lanthanum niobate (P-4m2) / HSE06 / computed energy band gap: 2.80 eV [expt.: LaNbO4 (monoclinic fergusonite, C2/c): band gap = 4.35 eV (powder, UV-vis diffuse reflectance)]
CsCl-type CsBr (Pm-3m), on the lattice of CsAu / LDA / computed energy band gap: 4.15 eV [expt.: unstrained CsBr (Pm-3m): band gap = 7.3 eV]
CdGeBi4P2 (P-6m2), at 3 GPa / revPBE / computed energy band gap: 0.00 eV
Y2ScAlN4 (R-3m) / PBE0 / computed energy band gap: 1.84 eV